Formula; Symmetry; System; Theory; Remark; Result; experiment
TiTaAl2; Cmmm; -; MS2; -; "DOS near E_F (about ±0.2 eV) 0.576 states/eV per atom; avg. Fermi velocity v_F 4.685 10⁵ m/s"; -
Si₄TaTi₂Zr; Cmmm, No. 65; -; DFT-LDA; -; DOS near E_F (about ±0.2 eV) 0.576 states/eV per atom; -
CoGeRuSi; P4mm, No. 99; fixed RuIrGeSi cell; LDA (VWN); -; "DOS near E_F (about ±0.2 eV) 0.648 states/eV per atom; degree of spin polarisation around E_F -16.08 %; maximum local spin moment 0.402 μB"; -
RuNbO4; Cmmm; +6.75% shear strain between [100] and [001]; GGA-PBE; -; "DOS near E_F (about ±0.2 eV) 0.576 states/eV per atom; degree of spin polarisation around E_F -43.64 %; maximum local spin moment 0.795 μB; energy relative to the unstrained structure 17.62 meV/atom; shearing stress (τ) 7.273 GPa"; -
B2 RuTi; -; under 6 GPa; GGA-PBE; -; "DOS near E_F (about ±0.2 eV) 0.266 states/eV per atom; avg. Fermi velocity v_F 6.773 10⁵ m/s"; -
Zr2CSn MAX phase; P63/mmc; +1.5% biaxial strain in the (0001) plane; WC+SOC; -; DOS near E_F (about ±0.2 eV) 0.388 states/eV per atom; -
MoN₂Ti; Pmm2, No. 25; -; GGA-PBE; doubtful; DOS near E_F (about ±0.2 eV) 0.080 states/eV per atom; -
NiPdSi₂; P2₁, No. 4; under biaxial strain of +4.5% in the (100) plane, other dimensions fixed; LAK; -; DOS near E_F (about ±0.2 eV) 0.260 states/eV per atom; -
BrPW; P6̄m2, No. 187; -; vdW-DF-cx; -; DOS near E_F (about ±0.2 eV) 0.818 states/eV per atom; -
NbS₂Se₂W; -; 2D form, isotropic in-plane strain of +1.5%; GGA-PBEsol; -; "DOS near E_F (about ±0.2 eV) 0.488 states/eV per atom; energy relative to the unstrained structure 6.037 meV/atom; mean in-plane stress (σ_xx + σ_yy)/2 (negative in compression) 2.105 N/m"; -
Al₄Ir; C2/m, No. 12; under 10 GPa; GGA-PBE; -; DOS near E_F (about ±0.2 eV) 0.310 states/eV per atom; -
ordered Ta₀.₅Nb₀.₅N; P6̄m2, No. 187; -; LDA+SOC; -; "DOS near E_F (about ±0.2 eV) 0.193 states/eV per atom; avg. Fermi velocity v_F 4.595 10⁵ m/s"; -
TaW3CN3; P3m1; -; GGA-PBE; -; DOS near E_F (about ±0.2 eV) 0.379 states/eV per atom; -
LiAg3; I4/mmm; -; GGA-PBE; -; "DOS near E_F (about ±0.2 eV) 0.289 states/eV per atom; avg. Fermi velocity v_F 10.84 10⁵ m/s"; -
B₃N₄Sc; Imm2, No. 44; -; GGA-PBE; -; DOS near E_F (about ±0.2 eV) 0.186 states/eV per atom; -
MoPtS₄; P2/m, No. 10; -; r2SCAN+rVV10; -; DOS near E_F (about ±0.2 eV) 0.526 states/eV per atom; -
C54 titanium disilicide; Fddd, No. 70; -; r²SCAN; -; "DOS near E_F (about ±0.2 eV) 0.342 states/eV per atom; m.p. 1746 K"; melting point = 1540 °C (approximate)
B₂CNi₂Pr; I4/mmm, No. 139; (110)-plane biaxial strain: +2.4%; GGA-PBE; doubtful: the cells may be in different spin or electronic states, so their differences needn't come from the stated change; "DOS near E_F (about ±0.2 eV) 1.454 states/eV per atom; degree of spin polarisation around E_F 67.60 %; maximum local spin moment 1.774 μB"; -
HfTi2VSi4; Pmmm; -; GGA-PBE; -; DOS near E_F (about ±0.2 eV) 0.604 states/eV per atom; -
CoGdNi₄; Cmmm, No. 65; +1.5% uniaxial strain parallel to [100]; WC; -; "DOS near E_F (about ±0.2 eV) 1.199 states/eV per atom; degree of spin polarisation around E_F -52.36 %; maximum local spin moment 6.853 μB"; -
HfZr4CN4; R3m; +3% biaxial strain in the (0001) plane; vdW-DF2; -; DOS near E_F (about ±0.2 eV) 0.316 states/eV per atom; -
L12 Fe₃Ga; -; -; GGA-PBEsol; doubtful; "DOS near E_F (about ±0.2 eV) 0.521 states/eV per atom; degree of spin polarisation around E_F -10.50 %"; -
C₅Si₄Ta; R3m, No. 160; -; r²SCAN; -; DOS near E_F (about ±0.2 eV) 0.240 states/eV per atom; -
ordered Ga₂Se₁.₅Te₁.₅; C2, No. 5; fixed Sc₄Se₃Te₃ cell; optB86b-vdW; -; DOS near E_F (about ±0.2 eV) 0.386 states/eV per atom; -
L1₂-ordered AgPt₃; -; -3% uniaxial strain parallel to [001]; GGA-PBEsol; -; "DOS near E_F (about ±0.2 eV) 0.894 states/eV per atom; avg. Fermi velocity v_F 4.286 10⁵ m/s; energy relative to the unstrained structure 5.124 meV/atom; axial stress under uniaxial loading (tensile positive) -3.376 GPa"; -
ordered Al₀.₇₅In₀.₂₅; Pm3̄m, No. 221; (111)-plane biaxial strain: -1.5%; DFT-LDA; -; "DOS near E_F (about ±0.2 eV) 0.425 states/eV per atom; avg. Fermi velocity v_F 12.18 10⁵ m/s; energy relative to the unstrained structure 2.711 meV/atom; mean in-plane stress (negative in compression) -1.896 GPa"; -
hexagonal close-packed nickel; -; -; GGA-PBEsol; -; "DOS near E_F (about ±0.2 eV) 2.054 states/eV per atom; avg. Fermi velocity v_F 2.084 10⁵ m/s; degree of spin polarisation around E_F -83.17 %; maximum local spin moment 0.653 μB"; Ni (Fm-3m): ordered moment = 0.62 μB (for Ni, neutron scattering)
AuO₂Pb; P6₃/mmc, No. 194; -1.6% uniaxial strain parallel to [0001]; GGA-PBEsol; -; "DOS near E_F (about ±0.2 eV) 0.356 states/eV per atom; energy relative to the unstrained structure 1.682 meV/atom; axial stress under uniaxial loading (tensile positive) -1.811 GPa"; -
MoO₅Sn; Amm2, No. 38; under 5 GPa; GGA-PBE; doubtful; DOS near E_F (about ±0.2 eV) 0.132 states/eV per atom; -
Fe2RhCoAl4; P4/mmm; -; GGA-PBE; doubtful; DOS near E_F (about ±0.2 eV) 0.665 states/eV per atom; -
ordered FeS₀.₅Se₀.₅; P4/nmm, No. 129; under biaxial strain of +3% in the (001) plane, other dimensions fixed; rev-vdW-DF2; doubtful; "DOS near E_F (about ±0.2 eV) 0.629 states/eV per atom; energy relative to the unstrained structure 18.74 meV/atom; mean in-plane stress (negative in compression) 5.626 GPa"; -
IrNiSi; F4̄3m, No. 216; -; revPBE; -; "DOS near E_F (about ±0.2 eV) 0.883 states/eV per atom; avg. Fermi velocity v_F 3.366 10⁵ m/s"; -